{"formula": "Zr3Ta2C5", "sg": "R-3m", "xc": "r2SCAN, for its lowest face", "surface energy [J/m2]": 1.63, "work function [eV]": 3.43}
{"formula": "SrZnO2", "sg": "Pnma", "xc": "r2SCAN+rVV10, without spin-orbit coupling, at 300 K", "electron density-of-states effective mass [m_e]": 0.34, "hole density-of-states effective mass [m_e]": 6.97}
{"formula": "In2Se5", "sg": "C2/m, monoclinic", "case": "vanadium on the Se site", "xc": "the study of a defect (r2SCAN+rVV10, against HSE06's band edges)", "defect formation energy for a midgap Fermi level, minimized over the allowed atomic chemical potentials [eV]": 1.26}
{"formula": "AlGa3N4", "sg": "Pm, monoclinic", "xc": "derived from a search for surface states (r2SCAN)", "remark": "may differ on a face or cut of like energy", "fraction of the bulk semilocal band gap retained at the surface [%]": 83}
{"formula": "m-ZrO2", "xc": "r2SCAN meta-GGA", "calculated bandgap energy [eV]": 4.15, "expt.": "band gap = 5.5 eV"}
{"formula": "Bi4Se3S3", "sg": "Pmc2_1, orthorhombic", "xc": "r2SCAN+rVV10", "magnetic moment per atom [μ_B/atom]": 0.00}
{"formula": "W8Ba7TlO32", "sg": "I-4, tetragonal", "xc": "B3LYP", "calculated bandgap energy [eV]": 1.29}
{"formula": "NbO", "sg": "Pm-3m, cubic", "xc": "RPA on RPBE's orbitals, for r2SCAN+rVV10's lowest face", "RPA surface energy [J/m2]": 1.81}